Calculated properties

compound	symmetry	case	expt.	method	remark	result
CuNb	Cmcm	-	-	DFT-PBEsol	-	D$_{calc}$ 8.951 g/cm^3; mean distance to the closest neighbouring atom 2.552 Å; lattice parameter along the a axis 2.591 Å; lattice constant b 10.50 Å; c lattice constant 4.268 Å; Nb-site bond length averaged over the 13 nearest neighbours 2.810 Å
LiBF$_{4}$ (lithium borofluoride)	Cmcm	-	LiBF4 (P3121): density 1.967 g/cm³	DFT-PBE	-	D$_{calc}$ 2.217 g/cm^3; mean distance to the closest neighbouring atom 1.508 Å; lattice parameter along the a axis 6.266 Å; Li-site bond length averaged over the 8 nearest neighbours 2.348 Å
Ta2O5	I4/mmm	-	Ta2O5 (rhombic): density 8.2 g/cm³	DFT (LDA)	-	D$_{calc}$ 5.629 g/cm^3; mean distance to the closest neighbouring atom 1.900 Å; lattice parameter along the a axis 5.221 Å; c lattice constant 9.562 Å; shortest Ta nearest-neighbor distance 1.878 Å
Hf$_{2}$ZrSe$_{6}$	Immm	-	-	DFT-PBEsol	-	D$_{calc}$ 7.580 g/cm^3; mean distance to the closest neighbouring atom 2.738 Å; lattice parameter along the a axis 4.902 Å; lattice constant b 6.593 Å; c lattice constant 12.50 Å; Se-site bond length averaged over the 4 nearest neighbours 2.812 Å
BaMgC2O6	R-3c	-	a = 5.021, c = 33.581 Å (single crystal, 293 K, single-crystal X-ray diffraction); BaMgC2O6 (norsethite, R32): density 3.74 g/cm³ (single crystal, natural)	DFT-PBE	-	D$_{calc}$ 3.689 g/cm^3; mean distance to the closest neighbouring atom 1.525 Å; lattice parameter along the a axis 5.056 Å; c lattice constant 34.37 Å; shortest Mg nearest-neighbor distance 2.091 Å
C	Fd-3m	-1.5% biaxial strain in the (001) plane	unstrained C (cubic, Fd-3m): density 3.51 g/cm³	DFT-PBE	-	D$_{calc}$ 3.591 g/cm^3; mean distance to the closest neighbouring atom 1.534 Å; d$_{min}$(C–first shell) 1.534 Å; distance from carbon to the furthest atom in its first coordination sphere 1.534 Å; out-of-plane strain ε$_{⊥}$ for the (001) orientation 0.365 %
PtCu$_{2}$NiSi$_{4}$	Pm	-	-	DFT-PBE	-	D$_{calc}$ 7.421 g/cm^3; mean distance to the closest neighbouring atom 2.363 Å; lattice parameter along the a axis 5.331 Å; lattice constant b 3.514 Å; c lattice constant 5.891 Å; β (conventional cell) 90.68 °
Ca2Hg3Sn	R-3m	-	-	DFT-PBE	-	D$_{calc}$ 8.174 g/cm^3; mean distance to the closest neighbouring atom 3.182 Å; lattice parameter along the a axis 5.939 Å; c lattice constant 15.97 Å; Sn-site bond length averaged over the 6 nearest neighbours 3.166 Å
Y$_{2}$Al$_{3}$BN$_{6}$	P3m1	-	-	DFT-PBE	-	D$_{calc}$ 3.980 g/cm^3; mean distance to the closest neighbouring atom 1.892 Å; lattice parameter along the a axis 3.263 Å; c lattice constant 15.99 Å; Y-site bond length averaged over the 4 nearest neighbours 2.175 Å
VNbC$_{2}$	P-6	-	-	DFT-r2SCAN	-	D$_{calc}$ 6.380 g/cm^3; mean distance to the closest neighbouring atom 2.064 Å; lattice parameter along the a axis 5.081 Å; c lattice constant 5.863 Å; first-shell ⟨d⟩ at the V site 2.054 Å
Ta$_{2}$Zr$_{3}$Al	R32	-	-	DFT-PBEsol	-	D$_{calc}$ 9.421 g/cm^3; mean distance to the closest neighbouring atom 2.993 Å; lattice parameter along the a axis 5.199 Å; c lattice constant 14.97 Å; Ta-site bond length averaged over the 12 nearest neighbours 3.021 Å
TaMoN	P3m1	-	-	DFT-PBE	-	D$_{calc}$ 12.38 g/cm^3; mean distance to the closest neighbouring atom 2.145 Å; lattice parameter along the a axis 3.093 Å; c lattice constant 4.708 Å; Mo-site bond length averaged over the 3 nearest neighbours 2.139 Å
TaSSe	P6$_{3}$mc	-	-	PBE+D3(BJ)	-	D$_{calc}$ 8.013 g/cm^3; mean distance to the closest neighbouring atom 2.510 Å; lattice parameter along the a axis 3.362 Å; c lattice constant 12.36 Å; Ta-site bond length averaged over the 6 nearest neighbours 2.532 Å
Ta$_{2}$MoOs	Fm-3m	+1.5% biaxial strain in the (001) plane	-	DFT-PBE	-	D$_{calc}$ 16.02 g/cm^3; mean distance to the closest neighbouring atom 2.794 Å; d$_{min}$(Mo–first shell) 2.794 Å; distance from molybdenum to the furthest atom in its first coordination sphere 2.794 Å; out-of-plane strain ε$_{⊥}$ for the (001) orientation -0.875 %
rock-salt titanium(IV) carbide	-	-0.75% biaxial strain in the (001) plane	unstrained TiC (NaCl type, Fm-3m): density 4.938 g/cm³ (theoretical (from lattice))	DFT-PBEsol	-	D$_{calc}$ 5.079 g/cm^3; mean distance to the closest neighbouring atom 2.131 Å; d$_{min}$(C–first shell) 2.131 Å; distance from carbon to the furthest atom in its first coordination sphere 2.155 Å; out-of-plane strain ε$_{⊥}$ for the (001) orientation 0.358 %
CuAlO$_{2}$ (copper aluminum dioxide)	P4/mmm	-	CuAlO2 (delafossite, R-3m): density 5.06 g/cm³	PBE+D3(BJ)	-	D$_{calc}$ 4.847 g/cm^3; mean distance to the closest neighbouring atom 1.958 Å; lattice parameter along the a axis 3.610 Å; c lattice constant 3.221 Å; Al-site bond length averaged over the 4 nearest neighbours 1.805 Å
SnHgCu2O4	I-42m, #121	-	-	DFT-PBE	-	D$_{calc}$ 7.200 g/cm^3; mean distance to the closest neighbouring atom 2.083 Å; lattice parameter along the a axis 5.073 Å; c lattice constant 9.146 Å; O-site bond length averaged over the 4 nearest neighbours 2.135 Å
CaAl$_{2}$ZrO$_{6}$	P4/mmm	-	-	DFT-PBEsol	-	D$_{calc}$ 4.830 g/cm^3; mean distance to the closest neighbouring atom 1.964 Å; lattice parameter along the a axis 3.633 Å; c lattice constant 7.325 Å; Ca-site bond length averaged over the 12 nearest neighbours 2.677 Å
MgZrRuAl	F-43m	-	-	DFT-PBEsol	-	D$_{calc}$ 6.031 g/cm^3; mean distance to the closest neighbouring atom 2.793 Å; lattice parameter along the a axis 6.450 Å; Al-site bond length averaged over the 8 nearest neighbours 2.793 Å
Mn$_{2}$AuZn	P4/mmm	-	-	DFT-PBE	-	D$_{calc}$ 10.19 g/cm^3; mean distance to the closest neighbouring atom 2.689 Å; lattice parameter along the a axis 3.230 Å; c lattice constant 5.812 Å; Au-site bond length averaged over the 14 nearest neighbours 2.907 Å
lanthanum orthoferrite (LaFeO$_{3}$)	-	-	density 6.705 g/cm³ (orthorhombic perovskite, Pbnm, powder, XRD Rietveld refinement), a = 5.563, b = 7.843, c = 5.552 Å (diffraction, on the paper's own axes)	DFT-PBE	not the ground state	D$_{calc}$ 6.800 g/cm^3; mean distance to the closest neighbouring atom 2.072 Å; lattice parameter along the a axis 5.520 Å; lattice constant b 7.792 Å; c lattice constant 5.513 Å; Fe-site bond length averaged over the 6 nearest neighbours 1.981 Å
SrCaHfAlO$_{6}$	F-43m	-4.5% biaxial strain in the (001) plane	-	DFT-PBE	-	D$_{calc}$ 6.117 g/cm^3; mean distance to the closest neighbouring atom 2.026 Å; d$_{min}$(O–first shell) 1.788 Å; distance from oxygen to the furthest atom in its first coordination sphere 2.094 Å; out-of-plane strain ε$_{⊥}$ for the (001) orientation 3.591 %
MgCdSn2Se4	Cmmm	-	-	DFT-PBE	-	D$_{calc}$ 5.686 g/cm^3; mean distance to the closest neighbouring atom 2.898 Å; lattice parameter along the a axis 8.295 Å; lattice constant b 11.72 Å; c lattice constant 4.146 Å; first-shell ⟨d⟩ at the Se site 2.975 Å
TaReS$_{2}$Te$_{2}$	P-6m2	-	-	r2SCAN+D3(BJ)	-	D$_{calc}$ 8.990 g/cm^3; mean distance to the closest neighbouring atom 2.584 Å; lattice parameter along the a axis 3.397 Å; c lattice constant 12.69 Å; Re-site bond length averaged over the 6 nearest neighbours 2.685 Å
MgCdZn$_{2}$O$_{4}$	Cm	-	-	DFT-PBEsol	-	D$_{calc}$ 5.343 g/cm^3; mean distance to the closest neighbouring atom 1.996 Å; lattice parameter along the a axis 12.10 Å; lattice constant b 3.332 Å; c lattice constant 5.764 Å; β (conventional cell) 117.6 °
Al$_{4}$N$_{3}$Sb	P3m1	-	-	r2SCAN+D3(BJ)	doubtful: the cell may not be fully relaxed	D$_{calc}$ 2.750 g/cm^3; c lattice constant 38.62 Å
Cs$_{2}$CdHgH$_{6}$	Fm-3m	-	-	DFT-PBE	-	D$_{calc}$ 5.960 g/cm^3; mean distance to the closest neighbouring atom 2.342 Å; lattice parameter along the a axis 8.670 Å; H-site bond length averaged over the 2 nearest neighbours 2.168 Å
K$_{2}$PtC$_{2}$	P-3m1	-	a = 5.123 Å (298 K, neutron powder diffraction)	DFT-PBE	-	D$_{calc}$ 4.013 g/cm^3; mean distance to the closest neighbouring atom 2.129 Å; lattice parameter along the a axis 5.216 Å; c lattice constant 5.221 Å; K-site bond length averaged over the 9 nearest neighbours 3.304 Å
SrGeSb	R3	-	-	DFT-PBEsol	-	D$_{calc}$ 5.183 g/cm^3; mean distance to the closest neighbouring atom 2.838 Å; lattice parameter along the a axis 10.42 Å; c lattice constant 11.54 Å; Ge-site bond length averaged over the 3 nearest neighbours 2.635 Å
Ni$_{3}$B (trinickel boride)	R-3c	-	Ni3B (Pnma): density 8.17 g/cm³ (298 K)	DFT-PBE	-	D$_{calc}$ 7.649 g/cm^3; mean distance to the closest neighbouring atom 1.930 Å; lattice parameter along the a axis 4.597 Å; c lattice constant 13.30 Å; B-site bond length averaged over the 6 nearest neighbours 1.930 Å
Ba2ZrTiO6	Fm-3m	+0.5% biaxial strain in the (001) plane	-	DFT-PBEsol	-	D$_{calc}$ 6.220 g/cm^3; mean distance to the closest neighbouring atom 2.172 Å; d$_{min}$(Ti–first shell) 1.970 Å; distance from titanium to the furthest atom in its first coordination sphere 1.989 Å; out-of-plane strain ε$_{⊥}$ for the (001) orientation -0.298 %
GaAlN$_{2}$	P3m1	-	-	DFT-PBEsol	-	D$_{calc}$ 4.731 g/cm^3; mean distance to the closest neighbouring atom 1.910 Å; lattice parameter along the a axis 3.148 Å; c lattice constant 5.100 Å; N-site bond length averaged over the 4 nearest neighbours 1.923 Å